| formula | symmetry | method | result | measured |
|---|---|---|---|---|
| Ca7AuO16 | P1 | DFT (PBEsol) | V/N 12.4 Å³ per atom | - |
| WLa2N3 (1 0 -1) | C2/m | DFT (r2SCAN) | work function 2.06 eV | - |
| Al2CoFe | P4/mmm | DFT (r2SCAN) | K_0 129 GPa | - |
| PdIn6Sn2 | Amm2 | DFT (r2SCAN) | G-modulus 12 GPa; tensile modulus 33 GPa | - |
| MoV8In7O28 | P1 | r2SCAN+U | theoretical density 4.94 g cm⁻³; formation energy with respect to competing phases 34 meV/atom | - |
| zincblende cadmium(II) selenide | F-43m | DFT (r2SCAN) | V/N 28.8 Å³ per atom | CdSe (P63mc): volume 28.05 Å³/atom (diffraction) |
| TlCu2Sm2 (0 1 0) | Cmmm | DFT (r2SCAN) | r2SCAN E_ads(H2O, molecular) -0.78 eV | - |
| CrBi31O32Se16 | Cmm2 | DFT (r2SCAN) | V/N 18.6 Å³ per atom | - |
| TiZr4Ca7O16 | Cm | hybrid DFT (HSE06) | theoretical band gap 1.77 eV | - |
| Ag2SrSiS4 | I222 | evGW0 from r2SCAN | smallest direct gap from eigenvalue self-consistent GW0 2.64 eV | - |
| Hf6N5 | C2/m | DFT (r2SCAN) | E_ad of H using r²SCAN -0.43 eV; E_ad of N using r²SCAN -3.75 eV; E_ads(H) − E_ads(N) (r2SCAN) 3.326 eV | - |
| 312 MAX phase SnTi3C2 | - | r2SCAN+rVV10 | formation enthalpy -0.93 eV atom⁻¹ | - |